At the r2SCAN+rVV10 level, PbBi2S4 [Pnma, no. 62] shows a G_iso of 22.5 GPa, a polycrystalline Young's modulus E of 55.1 GPa, an isotropic Poisson's ratio of 0.226, a stiffness matrix element C11 of 38.3 GPa, a stiffness matrix element C12 of 30.0 GPa and a stiffness matrix element C13 of 3.1 GPa. At the rVV10 level, strontium aluminate [P21, no. 4] shows a theoretical minimum direct energy gap of 3.98 eV. Experiment gives SrAl2O4 (P21) a band gap of 6.5 eV. According to optB86b-vdW, pyrochlore yttrium dititanate has a volume per atom of 11.7 Å³/atom. In the lab, it shows a volume of 11.70 Å³/atom (293 K, diffraction). According to PBEsol, MgBr2 [P-3m1] has a volume per atom of 27.8 Å³/atom. At the r2SCAN+D4 level, half-Heusler LaPdBi shows a volume per atom of 27.4 Å³/atom. At the r2SCAN+D4 level, MnPt [P4/mmm] shows a heat of formation of -0.76 eV per atom. At the r2SCANh level, Cs2MgGe3Se8 [P212121, no. 19] shows a volume per atom of 32.6 Å³/atom. Experiment gives Cs2MgGe3Se8 (P212121) a volume of 30.95 Å³/atom (293 K, diffraction). At the RPBE level, delafossite cuprous ferrite [R-3m, no. 166] shows a m_spin(Fe) of 3.68 Bohr magnetons. Experimentally, CuFeO2 (R-3m) has an ordered moment of 4.4 μB (delafosite, for Fe). According to LAK, chalcocyanite (copper sulfate) (remark: in its own antiferromagnetic order) has a total magnetic moment per atom of 0.00 μB/atom. According to HSE06, KBiSe2 [R-3m, no. 166] has a theoretical minimum direct energy gap of 2.13 eV. Experimentally, KBiSe2 (alloy, Fm-3m) has a band gap of 0.84 eV (diffuse reflectance). According to RPBE, hcp zinc has a longitudinal elastic wave velocity of 3.84 km/s, a transverse sound velocity of 2.23 km/s and a Debye temperature of 281 K. Experimentally, it has a longitudinal speed of sound of 4.21 km/s (298 K), a transverse speed of sound of 2.41 km/s (293 K, isotropic solid) and a Debye temperature of 235 K (calorimetric, heat capacity Debye fit). At the PBE0 level, copper(II) metaarsenite [P42/mbc, no. 135] shows a G_iso of 15.1 GPa, a polycrystalline Young's modulus E of 37.3 GPa, an isotropic Poisson's ratio of 0.238, a stiffness matrix element C11 of 20.3 GPa, a stiffness matrix element C12 of 14.1 GPa and a stiffness matrix element C13 of 10.4 GPa. According to r2SCAN+D3, tetragonal bismuth oxyiodide has a frequency of the highest optical mode at Γ with LO–TO splitting of 498 cm-1. At the PBEsol level, MgFe2O4 [Imma] (remark: the same as without the splitting, since it is a metal in PBEsol) shows a frequency of the highest optical mode at Γ with LO–TO splitting of 626 cm-1. At the optB88-vdW level, tellurobismuthite (bismuth telluride) shows a heat of formation of -0.22 eV per atom. In the lab, it shows a formation enthalpy of -77.4 kJ/mol (298 K). At the PBE level, HgCdSBr [Cmmm, no. 65] shows a volume per atom of 29.5 Å³/atom. At the optB88-vdW level, corundum-type titanium(III) oxide [R-3c, no. 167] shows a volume per atom of 10.4 Å³/atom. In the lab, it shows a volume of 10.44 Å³/atom (diffraction). According to r2SCAN, harmonic, tetrapotassium hexaniobate [Pna21, no. 33] (remark: without LO-TO splitting) has a top zone-centre optical mode of 918 cm-1. According to LAK, CsCdAuS2 [Cmme, no. 67] has a heat of formation of -0.97 eV per atom. According to revPBE+D3, β-lithium gallate has a length of lattice vector a of 5.410 angstrom, a lattice parameter b of 6.352 angstrom and a lattice constant c of 5.027 angstrom. As measured, it has a = 5.395, b = 6.367, c = 5.005 Å (diffraction, on the paper's own axes). According to BLYP, titanium nitride has a longitudinal elastic wave velocity of 9.70 km/s, a transverse sound velocity of 5.77 km/s and a Debye temperature of 885 K. As measured, it has a longitudinal speed of sound of 9.4 km/s (Brillouin scattering), a transverse speed of sound of 5.72 km/s (Brillouin scattering) and a Debye temperature of 636 K (B1, calorimetric, computed per mole of metal atoms only, low-temperature specific heat). According to rev-vdW-DF2, SmPd2Al3 [P6/mmm] has a length of lattice vector a of 5.409 angstrom and a lattice constant c of 4.219 angstrom. When it is measured, a = 5.397, c = 4.199 Å (single crystal, 20 K, single-crystal neutron diffraction). According to rev-vdW-DF2, Re2Al [I4/mmm, no. 139] has a length of lattice vector a of 2.986 angstrom and a lattice constant c of 9.622 angstrom. Measurements on Re2Al (I4/mmm) find a = 2.98, c = 9.58 Å (powder). At the r2SCAN level, C15 CaAl2 shows a length of lattice vector a of 7.977 angstrom. Measurements on CaAl2 (Fd-3m) find a = 8.04 Å (C15 (Cu2Mg type), diffraction).